First-principles data

Calculations on clausthalite (PbSe) (starting from the halite prototype) with r²SCAN+rVV10 yield a calculated energy gap of 0.6 eV. As measured, it has a band gap of 0.27 eV (powder, diffuse reflectance).
Calculations on LaLuAl2O6 (space group I-42m) with PBE0@PBE yield a calculated energy gap of 6.3 eV.
With HSEsol, we obtain for Li2BiSbO4 (space group Pmma) a calculated energy gap of 1.1 eV.
With PBE, we obtain for Fe5W3 (space group Im-3m) a calculated energy gap of 0.0 eV.
With HSE06, we obtain for Zn2SSe (space group P3m1) (under 1.5 GPa) a calculated energy gap of 2.8 eV.
Calculations on MnSnH3 (space group Cmcm) with WC yield a calculated energy gap of 0.0 eV.
With RPBE, we obtain for Ru3NiCuAl3 (space group Amm2) (under biaxial strain of +0.5% in the (001) plane) a calculated energy gap of 0.0 eV.
With PBEsol, we obtain for Nb3Mo3AgAl (space group Pmm2) a calculated energy gap of 0.0 eV.
With HSE06@PBE, we obtain for orthorhombic MgSiN2 (under biaxial strain of -2% in the (100) plane) a calculated energy gap of 5.7 eV. When unstrained MgSiN2 (wurtzite-type superstructure, orthorhombic, Pna21) is measured, the band gap is 5.6 eV (powder, X-ray absorption and emission spectroscopy).
With HSE06@PBE, we obtain for CaAl2HfO6 (space group Pmma) (Pmma-ordered, unlike-pair fraction 67%) a calculated energy gap of 6.1 eV.
Calculations on Zn3S2Se (space group Imm2) ((010) plane strained biaxially by -3%, remaining dimensions unchanged) with PBE0@PBE yield a calculated energy gap of 3.8 eV.
With r2SCAN, we obtain for SiGe (space group Cm) a calculated energy gap of 0.7 eV. In experiments on Si0.5Ge0.5 (alloy, amorphous), the optical gap is 1.43 eV (film, hydrogenated a-Si,Ge:H, about 50 at.% Ge, magnetron sputtered, Tauc plot).
With r²SCAN+SOC, we obtain for HfZrTi4N6 (space group C2/m) (+2.4% strain applied along the [001] axis) a calculated energy gap of 0.0 eV.
With LAK, we obtain for Cd3ZnS4 (space group P-43m) (sheared by +4.5% between the [001] and [110] axes) a calculated energy gap of 2.1 eV.
Calculations on RuNbO4 (space group Cmmm) with LAK yield a calculated energy gap of 0.0 eV.
With HSE03, we obtain for a sheet of W2SSe3 a calculated energy gap of 1.9 eV.
With PBEsol, we obtain for Ti8Si5Ge3 (space group Pm) (+2% uniaxial strain along [010]) a calculated energy gap of 0.0 eV.
Calculations on Li3SrAlTe4 (space group P-43m) (-2% biaxial strain in the (001) plane) with HSEsol yield a calculated energy gap of 2.1 eV.
With PBE+D3(BJ), we obtain for a 2D sheet of Bi2OSe2 a calculated energy gap of 1.0 eV.
Calculations on RuCo3Si4 (space group R3) (under biaxial strain of +1.5% in the (10-10) plane) with PBE yield a calculated energy gap of 0.0 eV.
Calculations on Nb2AsP (space group Imm2) (sheared by +5.4% between the [100] and [010] axes) with PBE yield a calculated energy gap of 0.0 eV.
Calculations on PbSb4Te7 (space group P-3m1) with rVV10 (remark: doubtful: the gap is so narrow that the bands may be crossed or inverted) yield a calculated energy gap of 0.1 eV.
Calculations on a 2D sheet of ZrPtS2Se2 with HSE03 yield a calculated energy gap of 0.9 eV.
Calculations on Ba2PbGeF12 (space group C2/m) (-4.5% strain applied along the [010] axis) with HSE06@PBE yield a calculated energy gap of 5.5 eV.